- FeNiO$_{5}$Rb$_{6}$ (Cm): r2SCAN largest atomic spin magnetic moment 3.450 Bohr magnetons
- CoMn$_{2}$NiSb$_{2}$ (R3m), 12 GPa: PBE density of states within about 0.2 eV of the Fermi energy 0.315 states/eV per atom, spin polarisation near the Fermi level 99.95 %, largest atomic spin magnetic moment 3.183 Bohr magnetons
- wurtzite zinc(II) sulfide: r2SCAN computed band gap 2.8 eV [experiment: band gap 3.91 eV (2H, 2 K, gap at Gamma)]
- Se$_{3}$Sn$_{2}$Te$_{5}$W$_{2}$ (P3m1): rev-vdW-DF2 density of states within about 0.4 eV of the Fermi energy 0.398 states/eV per atom
- Ge$_{2}$MnO$_{7}$Sr$_{2}$ melilite: PBE+U magnetic moment 0.0 μB/atom
- AlCa$_{2}$O$_{6}$V (Fm$\bar{3}$m), 6 GPa: PBEsol (remark: doubtful) average electron effective mass 1.10 m₀
- Ga$_{2}$Zr$_{3}$ (P4/mbm), under +4.5% shear between [100] and [001]: PBE computed band gap 0.0 eV
- LaO$_{6}$Y$_{3}$ (R3), -1% isotropic strain within the (0001) plane: PBEsol computed lowest direct bandgap 4.627 eV
- α-silver orthovanadate, -1.5% isotropic strain within the (001) plane: r2SCAN static dielectric constant ε$_{0}$ 10 [experiment: unstrained Ag3VO4 (C2/c): static permittivity 13 (polycrystal, 92% dense, 298 K, AC impedance spectroscopy)]
- Al$_{2}$Co (Cmcm): LAK density of states within about 0.2 eV of the Fermi energy 0.402 states/eV per atom
- Al$_{5}$As$_{4}$P (R3m): PBE+D3 computed lowest direct bandgap 2.033 eV
- Hf$_{2}$NbO$_{8}$Zr (Pmm2): PBEsol formation enthalpy -3.2 eV/atom
- ZrSi4C5 (R3m): PET-OMAD-S (machine-learned potential) elastic tensor component C$_{11}$ 376.8 GPa, elastic tensor component C$_{12}$ 99.19 GPa, elastic tensor component C$_{13}$ 77.91 GPa, elastic tensor component C$_{33}$ 426.1 GPa, elastic tensor component C$_{44}$ -148.4 GPa
- MoSi2-type AlAu$_{2}$, -1% uniaxial strain parallel to [001]: PBEsol a-axis lattice constant 3.339 Å, c 8.676 Å, crystal density 14.46 g cm⁻³, mean NN distance 2.728 Å, shortest Al–neighbor distance in the first coordination shell 2.728 Å, longest Al–neighbour distance in the first coordination sphere 3.339 Å
- Cd$_{6}$Hg$_{2}$MgTe$_{10}$Zn (Pm): PBE (remark: doubtful: the gap is so narrow that the bands may be inverted) hole effective mass (harmonic mean over directions) 0.086 m₀
- zinc-blende tin monocarbide: PET-MAD-S 1.6+D3(BJ) (machine-learned potential) volume 16 A^3/atom
- SrTi2GeO6 (P4/mmm): HSE06 computed band gap 3.4 eV
- tetragonal BiLaOS$_{2}$, +0.75% uniaxial strain parallel to [110]: PBE+D3(BJ) volume 23 A^3/atom
- W2S3Se (Pmm2): PBE+D3(BJ) formation enthalpy -0.8 eV/atom
- Cd2SSe (R3m), +0.5% biaxial strain in the (0001) plane: WC average electron effective mass 0.07 m₀
- AuClI$_{2}$ (Cmcm), 1.5 GPa: PBE volume 32 A^3/atom
- Mo$_{6}$S$_{8}$Y (R$\bar{3}$): PBEsol computed band gap 0.0 eV [experiment: band gap 0 eV (a metal, no gap)]
- Cl$_{2}$N$_{2}$NbSc (P$\bar{6}$m2): rev-vdW-DF2 softest optical mode frequency at q = 0 (negative if unstable) 60.02 cm⁻¹
- MoW$_{7}$ (C2/m), under biaxial strain of +1.5% in the (001) plane, other dimensions fixed: PET-OMAD-S (machine-learned potential) strain energy per atom 13.94 meV per atom, mean biaxial stress (tension positive) 9.201 GPa
- Al$_{2}$AsSb (P3m1): PBE+D4 (remark: without LO-TO splitting) highest-frequency Γ mode without LO–TO splitting 360 cm⁻¹
- anti-Ruddlesden-Popper Ca$_{4}$OSb$_{2}$ (I4/mmm): PBEsol computed band gap 0.8 eV
- AuI$_{4}$Sc (C2/m): PET-MAD-S 1.6+D3(BJ) (machine-learned potential) formation enthalpy -1.1 eV/atom
- ZnPbCl6 (R-3): MACE-MPA-0 (machine-learned potential) (remark: without LO-TO splitting) highest-frequency Γ mode without LO–TO splitting 251 cm⁻¹
- MoSSe, isolated sheet: r2SCAN computed lowest direct bandgap 1.656 eV
- Ca$_{2}$F$_{2}$O (Cmmm), using the Sr$_{2}$OF$_{2}$ cell parameters: r2SCAN average electron effective mass 0.56 m₀
- CuF$_{2}$ (cupric fluoride) (P4$_{2}$/mnm): PBEsol volume 11 A^3/atom [experiment: CuF2 (P21/c): volume 11.57 Å³/atom (diffraction)]
- AlIn$_{2}$O$_{6}$Sc (R3): RPBE average electron effective mass 0.34 m₀